compound, space group, system, functional, volume per atom [A^3/atom], measured
B4P3Sb, No. 38, -0.75% uniaxial strain parallel to [100], r²SCAN, 13.1, -
Sr2Au2CoO2S2, I4/mmm, -, optB88-vdW, 16.9, -
CuIrTi, No. 107, -, r2SCAN+rVV10, 13.8, -
zirconium ditelluride, No. 166, pressurized to 4.5 GPa, HSE06+D3(BJ), 26.3, -
silver aluminium sulfide, No. 33, pressurized to 6 GPa, PET-MAD-S 1.6 (machine-learned potential), 19.7, AgAlS2 (P3m1) at ambient pressure: volume 18.14 Å³/atom (diffraction)
InPd3, No. 221, -, PET-MAD-S 1.6 (machine-learned potential), 16.0, -
cadmoselite (cadmium selenide), -, "biaxial ε∥ = -2%, (10-10) plane", HSEsol, 27.4, unstrained CdSe (P63mc): volume 28.05 Å³/atom (diffraction)
Zr2CO, No. 166, pressurized to 4 GPa, r2SCAN+rVV10, 12.3, -
RhTa, No. 123, -, HSE12, 15.5, -
Zn3HgS4, No. 8, -, r²SCAN, 21.1, -
Pd2Zr3Hf, No. 99, -, LDA, 18.8, -
In3Pd2, No. 164, +2% uniaxial strain parallel to [11-20], PET-OMat-S (machine-learned potential), 21.0, -
YLiTe2, No. 166, -, GGA-PBEsol, 27.4, -
AlLiCs2F6, No. 164, -, PET-MAD-S 1.6 (machine-learned potential), 16.4, -
AgBSe2, No. 122, -, r2SCAN+rVV10, 18.8, -
YRb3Cl6, No. 148, -, PET-MAD-S 1.6 (machine-learned potential), 35.6, -